First-principles data

Crystal; Symmetry; System; Functional; Remark; Volume [Å3/atom]; measured
VNb₂N₃; Immm, #71; pressurized to 1.5 GPa; PET-OMat-S (machine-learned potential); -; 10.3; -
GeZr₄O₁₀; I4/mmm, #139; pressurized to 12 GPa; rigid-ion Morse (force field); -; 10.3; -
Ni₅Co₃Ge₂Si₂; P3m1, #156; -; r²SCAN; -; 10.9; -
ZnS; P63mc; -; PBE; -; 20.1; ZnS (4-layer polytype, P63mc): volume = 19.81 Å³/atom (diffraction)
cubic perovskite TiBaO₃; -; uniaxial strain ∥ [111]: -1.5%; r²SCAN; -; 12.8; unstrained TiBaO3 (Pm-3m): volume = 12.87 Å³/atom (diffraction)
B2 NiAl; Pm-3m; -; PBEsol; -; 11.8; volume = 11.96 Å³/atom (diffraction)
BiNaSe₂; R3m, #160; -; MACE-MPA-0 (machine-learned potential); -; 35.3; -
Fe₂Mn; C2/m, #12; +1.5% (001) biaxial strain; PBEsol; -; 10.6; -
ordered HgS₀.₅Te₀.₅; P3m1, #156; -; PBE; -; 32.3; -
Ta2NbPN2; Pm; -; r²SCAN; -; 13.4; -
Ni₂ZnO₄; Imma, #74; uniaxial strain ∥ [100]: -1.5%; PBEsol; -; 9.7; -
La; Fm3̄m, #225; pressurized to 8 GPa; PBE; doubtful; 29.8; La (P63/mmc) at ambient pressure: volume = 37.42 Å³/atom (diffraction)
B1 LaSb; -; +2% (001) biaxial strain; vdW-DF2; -; 39.5; unstrained LaSb (Fm-3m): volume = 34.17 Å³/atom (diffraction)
ordered WS₀.₇₅Se₁.₂₅; P3m1, #156; uniaxial strain ∥ [0001]: +2.25%; rev-vdW-DF2; -; 20.0; -
Li5PS4Cl2; Amm2; -; PET-MAD-S 1.6 (machine-learned potential); -; 18.5; -
SiGe5N8; Pm; -3% biaxial strain in the (010) plane; PBEsol; -; 11.5; -
Mg5Zn3S8; R3m; -; MACE-MPA-0 (machine-learned potential); -; 17.5; -
Zn₃SSe₂; P3̄m1, #164; pressurized to 3 GPa; LDA; -; 16.6; -
Sc₂PCl₃; P4/mmm, #123; -; revPBE; -; 23.6; -
TlCu₂LaBa₂O₇; Pmm2, #25; -; PBEsol; -; 14.6; -
BiCaLi; F4̄3m, #216; -; MACE-MPA-0 (machine-learned potential); -; 31.0; -
rock-salt MgSe; Fm-3m; -; PET-OMAD-S (machine-learned potential); -; 20.2; -
CrNaCs₂F₆; Fm3̄m, #225; -; PBE+U; -; 17.4; CrNaCs2F6 (R-3m): volume = 17.06 Å³/atom (diffraction)
Mg; Im3̄m, #229; -; PBE; -; 23.5; Mg (P63/mmc): volume = 23.79 Å³/atom (diffraction)